Ge4SSeTe2 (space group C2/m, monoclinic) was studied in PET-OMAD-S (machine-learned potential) (remark: without LO-TO splitting), where its highest zone-center phonon frequency equals 172 cm-1.
Within PBE, ZrTaMn (space group Imma) (-3% biaxial strain in the (010) plane) is found to have a density of states within about 0.2 eV of the Fermi level of 0.796 states/eV per atom, an energy relative to the unstrained cell of 28.29 meV/atom and a mean in-plane stress, positive in tension of -8.745 GPa.
Within GW (G0W0 from PBE), B1 cesium iodide is found to have a calculated smallest direct gap of 5.977 eV. Experiment gives CsI (Pm-3m) a band gap of 6.0 eV.
Within PBEsol, NiPt (space group Pm-3m, cubic) is found to have a formation energy of -0.01 eV/atom. When NiPt (P4/mmm) is measured, the formation enthalpy is -19 kJ/mol (298 K, calorimetry).
YScIn2Al2N6 (space group P3m1, trigonal) (under uniaxial strain of -0.5% in the [0001] direction) was studied in PBEsol, where its hole mass (harmonic mean over directions) equals 0.685 m_e, its energy relative to the unstrained cell equals 0.351 meV/atom and its uniaxial stress, positive in tension equals -1.841 GPa.
A sheet of SnSe (+2.25% biaxial strain in its plane) was studied in PBE, where its ionization energy equals 4.63 eV.
zinc-blende gallium nitride ((001)-plane biaxial strain: +1.5%) was studied in r2SCAN+D4, where its lowest optical phonon at the zone centre (negative if imaginary) equals 536.3 cm⁻¹, its mean electronic relative permittivity equals 5.527 and its long-wavelength refractive index (mean over directions) equals 2.351. In the lab, unstrained GaN (zinc blende, F-43m) shows an electronic permittivity of 5.35 (single crystal, 300 K). In the lab, unstrained GaN (zincblende, F-43m) shows a refractive index of 2.25 (at 1550 nm).
Pb2BiTaO6 (space group Fm-3m, cubic) was studied in PBE, where its formation energy equals -1.59 eV/atom.
TaWCSi (space group R3m, rhombohedral) was studied in PET-OMAD-S (machine-learned potential) (remark: doubtful: it relaxed to a cell whose proportions differ from the given one's by over 8%), where its formation energy equals -0.22 eV/atom.
Within PET-MAD-S 1.6 (machine-learned potential), SnSi5 (space group C2/m, monoclinic) ((100)-plane biaxial strain: +3%) is found to have a volume of 23.3 Å³/atom.
Within PBEsol, Li8S (space group Immm, orthorhombic) is found to have a calculated band gap of 0.00 eV.
LiYPCl (space group R3m) (+0.75% biaxial strain in the (0001) plane) was studied in r2SCAN+rVV10, where its volume equals 22.3 Å³/atom.
Within HSE06, ordered Ga0.4Al0.6P (space group I-4m2, tetragonal) (under an applied pressure of 4.5 GPa) is found to have a calculated band gap of 2.19 eV.
Within PBEsol, wurtzite AlSb (space group P63mc) is found to have a shear modulus (Hill average) of 28.02 GPa, a Young's modulus (Hill average) of 71.63 GPa, an elastic constant C11 of 95.09 GPa, an elastic constant C12 of 37.41 GPa and an elastic constant C13 of 27.30 GPa. Experiment gives AlSb (F-43m) a shear modulus of 31.9 GPa and a Young's modulus of 83 GPa (polycrystal, 298 K).
A sheet of HfSe2 (-0.8% biaxial strain in its plane) was studied in HSE06@PBE, where its calculated band gap equals 1.14 eV.
Zr2HfGeO8 (space group Cm, monoclinic) was studied in r2SCAN, where its density equals 5.641 g/cm³, its mean distance to the nearest neighbour equals 1.925 Å, its lattice constant a equals 12.75 Å, its lattice constant b equals 3.921 Å, its lattice constant c equals 6.901 Å and its β of the conventional cell equals 106.5 °.
Within CHGNet 0.3.0 (machine-learned potential), BST50 (space group Fm-3m, cubic) (under uniaxial strain of -3% in the [001] direction) is found to have a volume of 12.6 Å³/atom.
ordered NiGe0.25Si0.75 (space group Amm2, orthorhombic) ((001)-plane biaxial strain: +0.75%) was studied in PBEsol, where its volume equals 11.8 Å³/atom.
Ti3NiSi4 (space group Pm, monoclinic) was studied in PW91 (remark: doubtful: it includes the strain energy of another functional's geometry), where its formation energy equals -0.51 eV/atom.
Within PBEsol, ordered HgS0.875Se0.125 (space group P3m1, trigonal) is found to have a volume of 26.0 Å³/atom.
Within HSE06@PBE, MgCdSn2P4 (space group I-4, tetragonal) ((001)-plane biaxial strain: +2%) is found to have a calculated band gap of 1.46 eV.
Within PBEsol, Pd3As (space group I-4, tetragonal) ((001)-plane biaxial strain: +2%) is found to have a density of states within about 0.4 eV of the Fermi level of 0.433 states/eV per atom, an energy relative to the unstrained cell of 4.925 meV/atom and a mean in-plane stress, positive in tension of 2.646 GPa.
Na4LiF5 (space group I4/mmm) (-1% biaxial strain in the (001) plane) was studied in PBE, where its energy relative to the unstrained cell equals 0.807 meV/atom and its mean in-plane stress, positive in tension equals -1.084 GPa.
Within PBE, HfSn3O8 (space group Fmm2, orthorhombic) (under an applied pressure of 3 GPa) (remark: doubtful: it relaxed to a cell whose proportions differ from the given one's by over 8%) is found to have a volume of 27.8 Å³/atom.
Mn2Rh3Ni3 (space group P-4m2, tetragonal) was studied in LDA, where its volume equals 11.6 Å³/atom.
NbMo2S3Se3 (space group P3m1, trigonal) (+2.25% (0001) biaxial strain, out-of-plane dimension fixed) was studied in PBE+rVV10L, where its density of states within about 0.2 eV of the Fermi level equals 0.302 states/eV per atom.
tin nitride (space group I-43d, cubic) was studied in GLLB-SC (remark: doubtful), where its hole mass (harmonic mean over directions) equals 1.206 m_e.
ordered In0.5Al0.5N (space group P4/mmm, tetragonal) was studied in r2SCAN, where its shear modulus (Hill average) equals 143.9 GPa, its Young's modulus (Hill average) equals 354.7 GPa, its elastic constant C11 equals 446.4 GPa, its elastic constant C12 equals 59.33 GPa and its elastic constant C13 equals 157.6 GPa.
trimanganese carbide (space group Cmcm, orthorhombic) (under an applied pressure of 6 GPa) was studied in PBE (remark: doubtful), where its lattice constant a equals 2.608 Å, its lattice constant b equals 8.261 Å, its lattice constant c equals 6.644 Å, its density equals 8.204 g/cm³, its mean distance to the nearest neighbour equals 1.976 Å and its mean distance from the Mn site to its 2 nearest neighbours equals 1.976 Å. Experiment gives Mn3C (Pnma) at ambient pressure a density of 7.53 g/cm³ (X-ray).
Mg7PbSe6Te2 (space group Amm2) (+2.4% uniaxial strain along [001]) was studied in PET-MAD-S 1.6 (machine-learned potential), where its energy relative to the unstrained cell equals 1.360 meV/atom and its uniaxial stress, positive in tension equals 0.624 GPa.
Within SevenNet-0 (machine-learned potential), AuGaSn2O6 (space group R3, rhombohedral) (remark: without LO-TO splitting) is found to have a highest zone-center phonon frequency of 592 cm-1.
Within PBEsol, Ga4Al2P5Sb (space group Cm, monoclinic) ((010)-plane biaxial strain: +1.6%) is found to have a lattice constant a of 20.76 Å, a lattice constant b of 3.897 Å, a lattice constant c of 6.917 Å, a density of 3.834 g/cm³, a mean distance to the nearest neighbour of 2.395 Å and a shortest distance from P to its first shell of neighbours of 2.349 Å.